First-principles data

At the PET-OMat-S+D3(BJ) (machine-learned potential) level, RbNaZnS2 (C2/c) (+1.8% shear strain between [010] and [100]) shows a strain energy per atom of 0.371 meV/atom and a shear component of the stress tensor of 0.261 GPa. As measured, CrSe2 (1H (trigonal prismatic) monolayer, P63/mmc) has a band gap of 0.75 eV (monolayer, film, nanostructure, scanning tunneling spectroscopy). According to DFT (LDA), CrSe2 (Cmcm, #63) has a calculated energy band gap of 0.44 eV. According to DFT (r2SCAN), AuTlI2 (C2/m, #12) has a heat of formation of -0.51 eV per atom. According to DFT (LDA), SiSn (R-3m) (remark: without LO-TO splitting) has an ω_max(Γ) of 455 cm⁻¹.